With PBE+D3(BJ), we obtain for a substitutional Sb impurity at the Te site in Mo2SSe2Te (space group P3m1, #156) (substituted fraction x = 1/4) a lattice parameter a of 3.299 angstrom, a lattice parameter c of 12.68 angstrom, a mean dopant–neighbour distance over the 3 closest atoms of 2.775 angstrom and a volumetric strain based on volume per atom of -0.472 %.

With r²SCAN, we obtain for As substituting for Si (next to 2 Ge, 2 Si and 8 Ti) in Ti4Si3Ge (space group Fmmm) (16.7% As) a lattice parameter a of 7.276 angstrom, a b lattice parameter of 7.369 angstrom, a lattice parameter c of 9.114 angstrom, a mean dopant–neighbour distance over the 12 closest atoms of 2.868 angstrom and a volumetric strain based on volume per atom of 3.233 %.

With DFT-LDA, we obtain for CuZn (space group R-3m) a lattice parameter a of 2.580 angstrom, a lattice parameter c of 12.35 angstrom, a crystallographic density Dx of 9.020 g/cm^3, a mean NN distance of 2.541 angstrom and a minimum atomic pair distance r_min of 2.541 angstrom. In the lab, CuZn (zhanghengite, Pm-3m) shows a density of 8.32 g/cm³ (calculated from X-ray cell).

Calculations on AlGeSr (space group P-6m2, #187) with r²SCAN yield a lattice parameter a of 4.297 angstrom, a lattice parameter c of 4.779 angstrom, a crystallographic density Dx of 4.069 g/cm^3, a mean NN distance of 2.802 angstrom and a minimum atomic pair distance r_min of 2.481 angstrom. In the lab, it shows a = 4.294, c = 4.744 Å (X-ray diffraction).

With GGA-PBE, we obtain for SSeTeZn3 (space group P3m1, #156) a lattice parameter a of 4.098 angstrom and a lattice parameter c of 10.03 angstrom.

Calculations on an atomically thin sheet of scandium sesquitelluride with GGA-PBE yield a lattice parameter a of 4.152 angstrom, a mean NN distance of 2.891 angstrom, a geometric thickness (center to center of the outermost atoms) of 6.900 angstrom and an average distance d_avg from Sc to the 6 nearest atoms of 2.957 angstrom.

Calculations on Cl2HfN2Ti (space group Pmm2, #25) with PBE+D3(BJ) yield a lattice parameter a of 3.370 angstrom, a b lattice parameter of 4.030 angstrom, a lattice parameter c of 7.882 angstrom, a crystallographic density Dx of 5.046 g/cm^3, a mean NN distance of 2.201 angstrom and an average layer spacing d_avg of 7.882 angstrom.

With PBE+D3(BJ), we obtain for Cd substituting for In (next to 1 In and 3 S) in In3GaSe3S (space group P3m1) (8.33% Cd) a lattice parameter a of 3.936 angstrom, a lattice parameter c of 16.13 angstrom, a mean dopant–neighbour distance over the 4 closest atoms of 2.598 angstrom and a volumetric strain based on volume per atom of -0.659 %.

Calculations on CsO2 (space group I4/mmm) (under -2% of biaxial strain in the (001) plane) with GGA-PBEsol yield a lattice parameter a of 4.237 angstrom and a lattice parameter c of 7.160 angstrom. Experiment gives unstrained CsO2 (I4/mmm) a = 4.477, c = 7.35 Å (diffraction).

Calculations on Mo substituting for Ta (site 1 of 3) in Ta3NbN4O4 (space group Cm) (1 in 12) with r²SCAN yield a lattice parameter a of 13.01 angstrom, a b lattice parameter of 3.860 angstrom, a lattice parameter c of 6.726 angstrom, a mean dopant–neighbour distance over the 6 closest atoms of 2.034 angstrom and a volumetric strain based on volume per atom of -0.202 %.

With GGA-PBEsol, we obtain for a substitutional Co impurity at the Ni site in dinickel boride (space group I4/mcm, #140) (Co doping level: 6.25%) a lattice parameter a of 4.918 angstrom, a lattice parameter c of 4.206 angstrom, a mean dopant–neighbour distance over the 15 closest atoms of 2.435 angstrom and a volumetric strain based on volume per atom of -0.154 %.

Calculations on a substitutional Mg impurity at the Ni site (next to 3 As and 3 Se) in As3Ni4Se5 (space group R3, #146) (substituted fraction x = 1/8) with GGA-PBEsol yield a lattice parameter a of 8.311 angstrom, a lattice parameter c of 10.15 angstrom, a mean dopant–neighbour distance over the 6 closest atoms of 2.605 angstrom and a volumetric strain based on volume per atom of 3.960 %.

Calculations on Bi substituting for Ge (site 3 of 6) in Sc5Ta5Ge6 (space group Pm) (8.33% Bi) with r²SCAN yield a lattice parameter a of 7.826 angstrom, a b lattice parameter of 5.501 angstrom, a lattice parameter c of 7.808 angstrom, a mean dopant–neighbour distance over the 11 closest atoms of 3.001 angstrom and a volumetric strain based on volume per atom of 2.324 %.

With GGA-PBEsol, we obtain for Ge substituting for Ga (next to 4 As) in InGaPAs (space group P3m1) (1 in 9) a lattice parameter a of 4.081 angstrom, a lattice parameter c of 20.14 angstrom, a mean dopant–neighbour distance over the 4 closest atoms of 2.519 angstrom and a volumetric strain based on volume per atom of 0.788 %.

Calculations on NaSnP (space group P63mc) with r²SCAN yield a lattice parameter a of 3.904 angstrom, a lattice parameter c of 11.62 angstrom, a crystallographic density Dx of 3.737 g/cm^3, a mean NN distance of 2.722 angstrom and a minimum atomic pair distance r_min of 2.607 angstrom. Experiment gives it a = 3.882, c = 11.68 Å (298 K, powder XRD).

With GGA-PBE, we obtain for a substitutional O impurity at the N site (site 3 of 4) in alpha-trisilicon tetranitride (space group P31c, #159) (substituted fraction x = 1/16) a lattice parameter a of 7.833 angstrom, a lattice parameter c of 5.710 angstrom, a mean dopant–neighbour distance over the 3 closest atoms of 1.921 angstrom and a volumetric strain based on volume per atom of 1.384 %.

With GGA-PBE, we obtain for Ba2LaCu2TaO8 (space group P4/mmm) a lattice parameter a of 4.004 angstrom and a lattice parameter c of 12.28 angstrom. In the lab, Ba2LaCu2TaO8 (P4/mmm) shows a = 3.967, c = 12.052 Å (diffraction).

Calculations on Zr3Si3N8 (space group R3) with GGA-PBEsol yield a lattice parameter a of 9.186 angstrom, a lattice parameter c of 6.701 angstrom, a crystallographic density Dx of 4.781 g/cm^3, a mean NN distance of 1.810 angstrom and an average distance d_avg from Zr to the 4 nearest atoms of 2.103 angstrom.

With GGA-PBE, we obtain for tantalum diboride (space group Cmmm, #65) a lattice parameter a of 3.102 angstrom, a b lattice parameter of 5.366 angstrom, a lattice parameter c of 3.328 angstrom, a crystallographic density Dx of 12.14 g/cm^3, a mean NN distance of 2.006 angstrom and an average distance d_avg from Ta to the 12 nearest atoms of 2.444 angstrom. Measurements on TaB2 (P6/mmm) find a density of 12.58 g/cm³.

With GGA-PBEsol, we obtain for a substitutional Cl impurity at the Se site (6-fold site) in Bi2Se (space group P-3m1, #164) (substituted fraction x = 1/12) a lattice parameter a of 4.199 angstrom, a lattice parameter c of 23.91 angstrom, a mean dopant–neighbour distance over the 6 closest atoms of 3.211 angstrom and a volumetric strain based on volume per atom of 1.081 %.

With GGA-PBE, we obtain for a substitutional Sn impurity at the Mo site in MoN2W (space group P63/mmc, #194) (Sn doping level: 12.5%) a lattice parameter a of 2.871 angstrom, a lattice parameter c of 11.60 angstrom, a mean dopant–neighbour distance over the 6 closest atoms of 2.308 angstrom and a volumetric strain based on volume per atom of 2.043 %.

With rev-vdW-DF2, we obtain for a substitutional Sb impurity at the Se site (next to 3 Zr) in MoSe2Te2Zr (space group P3m1, #156) (Sb doping level: 12.5%) a lattice parameter a of 3.536 angstrom, a lattice parameter c of 13.82 angstrom, a mean dopant–neighbour distance over the 3 closest atoms of 2.904 angstrom and a volumetric strain based on volume per atom of -0.170 %.

With GGA-PBEsol, we obtain for Mg3STe2 (space group Immm) a lattice parameter a of 3.984 angstrom, a b lattice parameter of 5.690 angstrom, a lattice parameter c of 12.12 angstrom, a crystallographic density Dx of 4.352 g/cm^3, a mean NN distance of 2.745 angstrom and an average distance d_avg from S to the 6 nearest atoms of 2.702 angstrom.

Calculations on cadmium(II) sulfide (space group P-3m1, #164) with GGA-PBE yield a lattice parameter a of 3.883 angstrom and a lattice parameter c of 6.478 angstrom.